First-principles data

## SrMgZnN2 in I4mm
HSE06 results
calculated smallest direct gap: 1.063 eV

## KCsH2 in R3m, no. 160
mBEEF results
calculated smallest direct gap: 3.415 eV

## SnGaTlHgBr4 in Cm, no. 8
HSE06 results
calculated smallest direct gap: 2.616 eV

## Ti2ZrO6 in Cm, no. 8, at 5 GPa
HSE06 results
calculated smallest direct gap: 4.784 eV

## chalcopyrite ZnGeAs2, +1.2% biaxial strain in the (001) plane
HSE06 results
calculated smallest direct gap: 0.845 eV
total energy per atom referenced to zero strain: 2.230 meV per atom
mean in-plane stress σ_∥ (positive = tensile): 1.284 GPa
experiment: unstrained ZnGeAs2 (chalcopyrite, I-42d): band gap 1.15 eV (at Γ)

## Sn3CdO4 in Amm2, no. 38, +2% biaxial strain in the (001) plane, other dimensions held
rVV10 results
remark: doubtful: the gap is so narrow that the bands may be crossed or inverted
calculated smallest direct gap: 1.026 eV

## GaInScN3 in P3m1, no. 156, at 12 GPa
MVS results
calculated smallest direct gap: 2.718 eV

## Al2GaN3 in Imm2, no. 44, +1.5% uniaxial strain along [001]
GLLB-SC results
calculated smallest direct gap: 5.060 eV
experiment: Al2GaN3 (alloy, P63mc): band gap 4.87 eV (film, optical transmittance and reflectance)

## Cu2NaPSe4 in I-42m, no. 121
HLE17 results
calculated smallest direct gap: 1.580 eV

## AlB2N3 in Imm2, no. 44, +2% biaxial strain in the (010) plane, other dimensions held
TASK results
calculated smallest direct gap: 4.686 eV

## CaBa4Se5 in I4/mmm, no. 139
HSE06 results
calculated smallest direct gap: 2.766 eV

## wurtzite ZnS in P63mc, no. 186, +2.25% shear strain between [0001] and [11-20]
AM05 results
calculated smallest direct gap: 2.160 eV
experiment: unstrained ZnS (2H, P63mc): band gap 3.91 eV (2 K, gap at Gamma)

## AuLuSSe in R-3m, no. 166, on the lattice of LuAgSSe
HSE06 results
calculated smallest direct gap: 1.892 eV

## Ga2BaB2O7 in R32, no. 155
LDA results
calculated smallest direct gap: 3.925 eV

## In3KBr4 in Cmmm, no. 65
HSE06 results
calculated smallest direct gap: 2.014 eV

## ThNF in R-3m, no. 166, +0.75% biaxial strain in the (0001) plane
DD-RSH-CAM results
calculated smallest direct gap: 4.251 eV
experiment: unstrained ThNF (R-3m): band gap 3.0 eV (approximate experimental value)